Computed values

compound & space group & theory & remark & result & observed \\
\hline
AlNi2Ti2P & R3m, No. 160 & r2SCAN meta-GGA & - & energy of formation -0.75 eV/atom & - \\
theta-Al2O3 & C2/m & rigid-ion Morse (force field) & without LO-TO splitting & top optical phonon 933 cm-1 & Al2O3 (corundum, R-3c): highest zone-centre phonon = 751 cm⁻¹ (ceramic, Raman backscattering) \\